LiHoP4O12 (C2/c): theory against experiment

Volume
- calculated, r²SCAN: 12.17 Å³/atom
- expt.: 12.31 Å³/atom (293 K, diffraction)